formula & space group & system & theory & result & observed \\
\hline
rutile TiO$_{2}$ & P4$_{2}$/mnm, #136 & +1.5% biaxial strain in the (001) plane & WC & volume 10.6 Å³ per atom & unstrained TiO2 (P42/mnm): volume 10.41 Å³/atom (diffraction) \\
orthorhombic TiZrN$_{2}$Cl$_{2}$ & Pmm2, #25 & - & LDA & calculated smallest direct gap 0.935 eV & - \\
CuAg7O4 & R-3m & +2% biaxial strain in the (10-10) plane & PBE & volume 17.9 Å³ per atom & - \\
Ag & Fm-3m & - & PBE & bulk modulus 92 GPa & bulk modulus 103.6 GPa (single crystal, from (C11+2C12)/3, ultrasonic) \\